- AlPb3 (Pm-3m): DFT-PBE average volume per atom 29.1 Å³/atom
- B2AsSb (P-4m2), +2.4% biaxial strain in the (001) plane: DFT-PBE average volume per atom 16.8 Å³/atom
- Zr2As2S (P-3m1, no. 164): DFT-PBE average volume per atom 24.1 Å³/atom
- hcp scandium (P63/mmc, no. 194): DFT-PBE average volume per atom 24.6 Å³/atom; vs measured: volume = 25.00 Å³/atom (diffraction)
- TaRu2Ti (P4/mmm, no. 123): DFT-PBE average volume per atom 15.3 Å³/atom
- ScAlN2 (P4/nmm): DFT-PBEsol average volume per atom 9.9 Å³/atom
- ZnKAs (P63/mmc, no. 194): DFT-PBEsol average volume per atom 25.8 Å³/atom; vs measured: volume = 26.43 Å³/atom (diffraction)
- BPSe4 (I-4, no. 82): DFT-r2SCAN average volume per atom 23.2 Å³/atom
- Hf2Ge (I4/mcm, no. 140): DFT-PBE average volume per atom 19.6 Å³/atom
- ZnSiN2 (R3m), -1.5% biaxial strain in the (0001) plane: vdW-DF average volume per atom 10.9 Å³/atom
- 2H-tin(IV) sulfide, at 1.5 GPa: PBE+D3 average volume per atom 22.1 Å³/atom
- titanium trialuminide (P4/mmm, no. 123): DFT-PBEsol average volume per atom 16.1 Å³/atom
- LiI (Cmcm): DFT-r2SCAN (remark: doubtful) average volume per atom 31.0 Å³/atom; vs measured: LiI (Fm-3m): volume = 27.00 Å³/atom (diffraction)
- CsCl-type AuMg, -2.4% uniaxial strain along [001]: DFT-PBE average volume per atom 18.1 Å³/atom; vs measured: unstrained AuMg (Pm-3m): volume = 17.31 Å³/atom (diffraction)
- rutile SnO2 (P42/mnm), -1.6% biaxial strain in the (001) plane: DFT-r2SCAN average volume per atom 11.8 Å³/atom; vs measured: unstrained SnO2 (P42/mnm): volume = 11.92 Å³/atom (diffraction)
- IrRhNiAl3 (P4mm): DFT-PBEsol average volume per atom 12.8 Å³/atom
- t-zirconium oxide: rigid-ion Morse (force field) (remark: doubtful) average volume per atom 11.0 Å³/atom; vs measured: volume = 11.16 Å³/atom (diffraction)
- wurtzite indium(III) nitride, +1% uniaxial strain along [0001]: DFT-PBEsol average volume per atom 15.6 Å³/atom; vs measured: unstrained InN (P63mc): volume = 15.39 Å³/atom (diffraction)
- NiSc (Pm-3m, no. 221), at 8 GPa: r²SCAN+rVV10 average volume per atom 14.6 Å³/atom; vs measured: NiSc (Pm-3m) at ambient pressure: volume = 15.94 Å³/atom (diffraction)
- rock-salt niobium(IV) carbide, at 2.5 GPa: DFT-PBE average volume per atom 11.3 Å³/atom; vs measured: NbC (Fm-3m) at ambient pressure: volume = 11.16 Å³/atom (diffraction)
- NiAs-type PtSn (P63/mmc): DFT-PBEsol average volume per atom 20.0 Å³/atom; vs measured: volume = 19.91 Å³/atom (diffraction)
- Sn2ZnO3 (P-3m1): DFT-PBEsol average volume per atom 13.6 Å³/atom
- ordered Sn0.125Si0.875 (P-4m2, no. 115): DFT-PBEsol average volume per atom 21.6 Å³/atom
- antifluorite Na2Se (Fm-3m), +1% biaxial strain in the (110) plane: DFT-PBEsol average volume per atom 26.3 Å³/atom; vs measured: unstrained Na2Se (Fm-3m): volume = 26.31 Å³/atom (diffraction)